Simulation summary

We ran PBE on a hexagonal Hf3Sb2S3(10-11) slab [P-62m] (10.0 Å film) and found that its workfunction is 5.06 eV.

We ran PET-MAD-S 1.6 (machine-learned potential) on the (110) surface of zinc-blende GaAs [F-43m] (18.3 Å film) and found that its surface energy is 0.67 J m-2. Measurements on it find a surface energy of 0.76 J/m² ((110) face, fracture surface energy).

When the (110) surface of CoNiSi4 [I41/amd] (7.6 Å film) is calculated with LDA, the density of states within about 0.2 eV of the Fermi energy is 0.371 states/eV per atom.

We ran PBEsol on the point defect Cl_O in rhombohedral InCu3O2 [R-3m] (1 in 8) and found that its substitution energy is 1.17 eV.

We ran PBE on a monoclinic Ag3O4(0 1 0) slab [P2_1/c] (13.8 Å film) and found that its density of states within about 0.2 eV of the Fermi energy is 0.575 states/eV per atom.

When the (11-20) surface of MgZnO2 [R3m] (4.8 Å film) is calculated with HSE03, the EA is 3.07 eV.

We ran HSE06 on a (100) surface slab of RbAuS (about 10 Å thick) and found that its EA is 1.92 eV.

We ran PBE on the point defect W_Mo in monoclinic MoAg [P2_1/m] (1 in 16) (remark: doubtful: it includes the strain energy of another functional's geometry) and found that its substitution energy is 0.24 eV.

When the (110) surface of PdPb4 [Ccce] (5.9 Å film) is calculated with PET-MAD-S 1.6 (machine-learned potential), the surface energy is 0.31 J m-2.

We ran PBE on orthorhombic GaB2P3 [Cmc2_1] and found that its formation energy per atom is -0.24 eV/atom.

We ran PBE on CsFe2As2 [I4/mmm] and found that its theoretical band-gap energy is 0.00 eV. Experimentally, it has a band gap of 0 eV (a metal, no gap).

When Sn substituting for Ga in LiIrGa2 [Fm-3m] (1 in 16) is calculated with r2SCAN, the density of states within about 0.4 eV of the Fermi energy is 0.366 states/eV per atom.

When the (110) surface of NbRu2Al [P4/mmm] (6.5 Å film) is calculated with LDA, the average nearest-neighbour interatomic distance is 2.567 Å, the film thickness t from the outermost nuclear positions is 4.536 Å and the minimum interatomic distance is 2.490 Å.

We ran PBE on a rhombohedral Al2PAs(11-20) slab [R3m] (7.9 Å film) and found that its EA is 4.33 eV.

When a 1H-CaAlSi(11-20) slab [P-6m2] (10.5 Å film) is calculated with PBE, the workfunction is 4.11 eV.

When a neutral Cd vacancy (next to 3 S and 1 Se) in Cd2SSe [R3m] (28-atom cell) is calculated with PBEsol, the average displacement of first-nearest-neighbor atoms away from the defect site is -0.101 Å and the largest displacement of a host atom is 0.240 Å.